Computed values

Q: What does r2SCAN meta-GGA give for Ag2RuTaO6 in R-3, rhombohedral?
A: The density ρ is 8.48 g/cm³, the energy above the lowest-energy combination of other phases is 44 meV/atom, the cohesive energy Ec is 5.18 eV atom⁻¹ and the density of states at the Fermi level is 0.07 per eV per atom.

Task: estimate the r2SCAN+rVV10 result for Rb3Ag3Bi2 in R-3m, rhombohedral.
Answer: E_form -0.30 eV atom⁻¹

Task: estimate the HSE06 hybrid DFT result for Sm3Fe4ThO12 in P1 (remark: 4f moments left out).
Answer: maximum atomic magnetic moment μ_max 3.96 μ_B, saturation magnetization 0.05 T and E(lowest non-FM order) − E(FM) -152 meV per magnetic atom

Q: What does r2SCAN meta-GGA give for Co2VGa in Fm-3m?
A: The maximum atomic magnetic moment μ_max is 1.12 μ_B, the saturation magnetization is 0.50 T, the Fermi-level spin polarization magnitude is 100 % and the E(lowest non-FM order) − E(FM) is 102 meV per magnetic atom.
Measurements on it find a saturation moment per atom of 0.49 μB.

Task: estimate the r2SCAN+rVV10 result for Zn2NCl in Pna21.
Answer: calculated bandgap energy 2.51 eV
Measurements on it find a band gap of 3.21 eV.

Q: What does r2SCAN+rVV10 give for GdMgPtPb in F-43m, cubic?
A: The density ρ is 11.09 g/cm³, the cohesive energy Ec is 4.45 eV atom⁻¹ and the density of states at the Fermi level is 0.337 per eV per atom.

Q: What does r2SCAN+U fit to orders, mean field give for Ni2BrCl3 in R-3m, rhombohedral (transition: Curie)?
A: The MFA Curie temperature from a fit to different magnetic orderings is 59 K.

Task: estimate the r2SCAN+rVV10 result for ScTeI in Pmmn, orthorhombic.
Answer: calculated bandgap energy 0.95 eV